{"formula": "orthorhombic SrHfO3", "sg": "No. 74", "case": "+1% [100] uniaxial strain", "xc": "HSE06@PBE", "theoretical min. direct gap [eV]": 5.962, "experimental value": "SrHfO3 (Pnma): band gap = 6.1 eV (film, spectroscopic ellipsometry)"}
{"formula": "orthorhombic SnSrHf2O6", "sg": "No. 38", "xc": "GGA-PBE", "theoretical min. direct gap [eV]": 3.430}
{"formula": "rhombohedral KBiO2", "sg": "No. 166", "case": "5 GPa", "xc": "HSE06@PBE", "theoretical min. direct gap [eV]": 2.836}
{"formula": "Na2BiSbO6", "sg": "R3", "case": "+0.5% biaxial strain in the (0001) plane", "xc": "PBE+D3", "theoretical min. direct gap [eV]": 1.814}